NbGeP (P4/nmm) by PET-MAD-S 1.6 (machine-learned potential) => G_VRH 69.56 GPa, E_VRH 178.5 GPa, C11 228.5 GPa, C12 103.3 GPa, C13 65.81 GPa, C33 307.6 GPa
ZnBaOSe (Cmcm) by PET-MAD-S 1.6+D3(BJ) (machine-learned potential) => G_VRH 39.71 GPa, E_VRH 97.88 GPa, isotropic Poisson ratio (VRH) 0.233, aggregate compressional wave velocity VP 4.340 km/s, transverse acoustic velocity vT in polycrystalline form 2.562 km/s, θD^el 309.1 K
Ta4GeP3 (C2) by MACE-MPA-0 (machine-learned potential) => G_VRH 109.2 GPa, E_VRH 273.6 GPa, largest normal-mode wavenumber at the simulation cell's Brillouin-zone center 319.1 1/cm, isotropic Poisson ratio (VRH) 0.253, aggregate compressional wave velocity VP 5.364 km/s, transverse acoustic velocity vT in polycrystalline form 3.085 km/s
Hg3SSeTe (Imm2) by Stillinger-Weber (force field) => G_VRH 17.11 GPa, E_VRH 46.17 GPa, isotropic Poisson ratio (VRH) 0.350, aggregate compressional wave velocity VP 3.025 km/s, transverse acoustic velocity vT in polycrystalline form 1.455 km/s, θD^el 158.9 K
Sr2TlGa3P4 (Cm) by PET-MAD-S 1.6 (machine-learned potential) => G_VRH 41.83 GPa, E_VRH 100.9 GPa, largest normal-mode wavenumber at the simulation cell's Brillouin-zone center 320.0 1/cm, mixing energy relative to SrGa2P2 and SrTl2P2 in the R-3m structure 12.88 meV per atom, isotropic Poisson ratio (VRH) 0.206, aggregate compressional wave velocity VP 4.759 km/s
PdMo3Se8 (R-3) by SevenNet-l3i5 (machine-learned potential) => G_VRH 33.31 GPa, E_VRH 91.26 GPa, largest normal-mode wavenumber at the simulation cell's Brillouin-zone center 212.0 1/cm, mixing energy relative to PdSe2 and MoSe2 in the Pbca structure -19.41 meV per atom, isotropic Poisson ratio (VRH) 0.370, aggregate compressional wave velocity VP 4.792 km/s
Ca3SiO5 (P-43m) by MACE-MPA-0 (machine-learned potential) => G_VRH 40.16 GPa, E_VRH 106.3 GPa, C11 137.5 GPa, C12 81.92 GPa, C44 51.43 GPa, isotropic Poisson ratio (VRH) 0.324; vs measured: Ca3SiO5 (phase not stated): Young's modulus 135 GPa
InGaSe3 (P63/mmc) by vdW-DF3-opt2 => G_VRH 15.11 GPa, E_VRH 41.69 GPa, C11 77.12 GPa, C12 66.28 GPa, C13 31.83 GPa, C33 105.5 GPa
ZnCu2SiO4 (C2/m) by DFT (PBEsol) => G_VRH 61.79 GPa, E_VRH 164.4 GPa, isotropic Poisson ratio (VRH) 0.331, aggregate compressional wave velocity VP 6.533 km/s, transverse acoustic velocity vT in polycrystalline form 3.287 km/s
TaLuO4 (C2/m) by PET-OMat-S+D3(BJ) (machine-learned potential) => G_VRH 46.88 GPa, E_VRH 128.3 GPa, isotropic Poisson ratio (VRH) 0.368, aggregate compressional wave velocity VP 5.334 km/s, transverse acoustic velocity vT in polycrystalline form 2.438 km/s, θD^el 333.7 K
VZrTa3N5 (P3m1) by MACE-MPA-0 (machine-learned potential) => G_VRH 89.59 GPa, E_VRH 245.1 GPa, C11 567.2 GPa, C12 223.1 GPa, C13 149.6 GPa, C33 609.9 GPa
In2Al2PSb3 (R3m) by DFT (PBEsol) => G_VRH 25.98 GPa, E_VRH 66.90 GPa, C11 91.31 GPa, C12 35.45 GPa, C13 29.38 GPa, C33 100.9 GPa
Cd8PdNi3 (Pm-3m) by MACE-MPA-0 (machine-learned potential) => G_VRH 16.27 GPa, E_VRH 44.95 GPa, C11 86.90 GPa, C12 51.62 GPa, C44 15.41 GPa, isotropic Poisson ratio (VRH) 0.382
VRuRhPt (Pmmm) by PET-OMAD-S (machine-learned potential) => G_VRH 174.1 GPa, E_VRH 431.6 GPa, isotropic Poisson ratio (VRH) 0.239, aggregate compressional wave velocity VP 6.068 km/s, transverse acoustic velocity vT in polycrystalline form 3.552 km/s, θD^el 492.0 K
NiRh2Zr (P4/mmm) by SevenNet-l3i5 (machine-learned potential) => G_VRH 61.08 GPa, E_VRH 165.5 GPa, C11 247.7 GPa, C12 131.4 GPa, C13 169.8 GPa, C33 295.0 GPa
RuSrCs2O6 (Fm-3m) by PET-OMat-S (machine-learned potential) => G_VRH 36.00 GPa, E_VRH 91.91 GPa, C11 126.0 GPa, C12 39.89 GPa, C44 31.94 GPa, isotropic Poisson ratio (VRH) 0.277
AlLaF6 (Fm-3m) by DFT (PBEsol) => G_VRH 32.89 GPa, E_VRH 87.56 GPa, C11 214.8 GPa, C12 22.25 GPa, C44 12.80 GPa, isotropic Poisson ratio (VRH) 0.331
Ni2NbSi2 (I4/mmm) by PET-OMat-S (machine-learned potential) => G_VRH 76.69 GPa, E_VRH 202.8 GPa, C11 254.7 GPa, C12 150.6 GPa, C13 154.4 GPa, C33 282.8 GPa
Al3GaIn4P8 (I-4m2) by PET-MAD-S 1.6+D3(BJ) (machine-learned potential) => G_VRH 37.58 GPa, E_VRH 96.44 GPa, C11 132.9 GPa, C12 31.92 GPa, C13 57.86 GPa, C33 106.5 GPa
NbBiBa2O6 (C2/m) by MACE-MPA-0 (machine-learned potential) => G_VRH 29.47 GPa, E_VRH 82.01 GPa, isotropic Poisson ratio (VRH) 0.391, aggregate compressional wave velocity VP 4.926 km/s, transverse acoustic velocity vT in polycrystalline form 2.082 km/s, θD^el 275.7 K
AgRhMo (Imm2) by PET-OMat-S (machine-learned potential) => G_VRH 79.76 GPa, E_VRH 208.8 GPa, isotropic Poisson ratio (VRH) 0.309, aggregate compressional wave velocity VP 5.137 km/s, transverse acoustic velocity vT in polycrystalline form 2.702 km/s, θD^el 360.5 K
TiSi4C5 (I-4) by PET-MAD-S 1.6 (machine-learned potential) => G_VRH 131.8 GPa, E_VRH 325.4 GPa, C11 352.6 GPa, C12 113.8 GPa, C13 145.1 GPa, C33 324.5 GPa
CaPbF6 (R-3) by SevenNet-0 (machine-learned potential) (remark: doubtful: it relaxed to a cell whose proportions differ from the given one's by over 8%) => G_VRH 14.87 GPa, E_VRH 33.48 GPa, C11 27.79 GPa, C12 -2.52 GPa, C13 15.85 GPa, C33 44.76 GPa
As3PSe6 (Pm) by BEEF-vdW => G_VRH 7.24 GPa, E_VRH 18.41 GPa, isotropic Poisson ratio (VRH) 0.272
La6Ga2NO (Fm-3m) by r2SCAN meta-GGA => G_VRH 42.35 GPa, E_VRH 106.2 GPa, C11 140.7 GPa, C12 37.18 GPa, C44 37.04 GPa, isotropic Poisson ratio (VRH) 0.253
CdHg3Zn2Se6 (P1) by DFT (PBEsol) (remark: doubtful: differences from other cells or methods may come from unequal k-meshes, smearings or other settings) => G_VRH 18.05 GPa, E_VRH 48.86 GPa, largest normal-mode wavenumber at the simulation cell's Brillouin-zone center 211.3 1/cm
CaGa2TiO6 (R3) by MACE-MPA-0 (machine-learned potential) => G_VRH 54.03 GPa, E_VRH 145.2 GPa, C11 266.8 GPa, C12 150.4 GPa, C13 85.11 GPa, C33 232.8 GPa
TaGaO4 (C2/m) by DFT (PBEsol) => G_VRH 66.48 GPa, E_VRH 178.5 GPa, isotropic Poisson ratio (VRH) 0.342, aggregate compressional wave velocity VP 6.299 km/s, transverse acoustic velocity vT in polycrystalline form 3.084 km/s
Cu2Pt3 (R-3m) by HSE06 hybrid DFT => G_VRH 77.92 GPa, E_VRH 208.7 GPa, C11 398.3 GPa, C12 150.5 GPa, C13 143.2 GPa, C33 297.3 GPa
BaSnS2 (Pm) by PET-MAD-S 1.6 (machine-learned potential) => G_VRH 17.52 GPa, E_VRH 45.37 GPa, isotropic Poisson ratio (VRH) 0.295, aggregate compressional wave velocity VP 3.605 km/s, transverse acoustic velocity vT in polycrystalline form 1.944 km/s, θD^el 211.1 K; vs measured: BaSnS2 (monoclinic, P21/c): Debye temperature 198 K (powder, calorimetric, heat capacity)
Rh3K3TeSe5 (Cm) by DFT (PBEsol) => G_VRH 28.62 GPa, E_VRH 73.01 GPa, largest normal-mode wavenumber at the simulation cell's Brillouin-zone center 232.5 1/cm, mixing energy relative to KRhSe2 and KRhTe2 in the R-3m structure 11.33 meV per atom, isotropic Poisson ratio (VRH) 0.276, aggregate compressional wave velocity VP 4.032 km/s
Ta4W4TiRu (P-1) by PET-OMat-S (machine-learned potential) => G_VRH 82.69 GPa, E_VRH 221.7 GPa, largest normal-mode wavenumber at the simulation cell's Brillouin-zone center 264.5 1/cm, mixing energy relative to Ta2W2Ru and Ta2W2Ti in the C2/m structure -76.38 meV per atom, isotropic Poisson ratio (VRH) 0.340, aggregate compressional wave velocity VP 4.621 km/s